Calculated properties

| crystal | symmetry | method | remark | enthalpy of formation [eV/atom] | observed |
|---|---|---|---|---|---|
| C15 ErPt₂ | - | HSE06+D3 | - | -1.24 | formation enthalpy = -323.3 kJ/mol (powder, direct synthesis calorimetry) |
| CdI2-type TiCl₂ | P3̄m1, No. 164 | HSE06+D3 | it relaxed far from the starting structure | -1.84 | formation enthalpy = -513.8 kJ/mol (298 K) |
| CdCl2-type CoCl2 | R-3m | RPBE | it relaxed far from the starting structure | -0.58 | formation enthalpy = -76.9 kcal/mol (298 K) |
| L21-Ni₂TiAl | - | optB88-vdW | - | -0.64 | - |
| SnNb2O6 | C2/c | r2SCAN | - | -2.59 | - |
| Sc5 Si3 | P6₃/mcm, No. 193 | MS2 | - | -0.76 | formation enthalpy = -719.1 kJ/mol, or -0.9316 eV/atom (solute-solvent drop calorimetry at 1473 K) |
| HoRh2 | Fd-3m | optB86b-vdW | - | -0.77 | - |
| Ba3P3O10Cl | Pca21 | HSEsol | - | -2.91 | - |
| A15 Ti₃Ir | - | HSE06, corrected for spin-orbit coupling | - | -0.64 | - |
| NaCl-type InTe | - | r²SCAN+rVV10 | - | -0.39 | InTe (I4/mcm): formation enthalpy = -71.2 kJ/mol (298.15 K, direct synthesis in a calorimetric bomb) |
| Hf5 Sn3 | P6₃/mcm, No. 193 | PBE+D3 | - | -0.43 | - |
| 1T-SnSe2 | P-3m1 | PBEsol | - | -0.34 | formation enthalpy = -124.7 kJ/mol (298 K) |